Calculated properties

| compound | space group | method | result | measured |
|---|---|---|---|---|
| tetragonal Pb2ZrVO6 | I4mm | r2SCAN+U | energy relative to the most stable decomposition products 43 meV atom⁻¹ | - |
| orthorhombic Sr2Fe3As4 | Ibam | r2SCAN meta-GGA | cell volume per atom 21.3 A^3/atom | - |
| MnWO4 | P2/c | r2SCAN+rVV10 | cell volume per atom 11.3 A^3/atom | volume 11.58 Å³/atom (diffraction) |
| Cs4KF5 | R-3m | HSE06 hybrid DFT | ΔE_f -2.70 eV atom⁻¹ | - |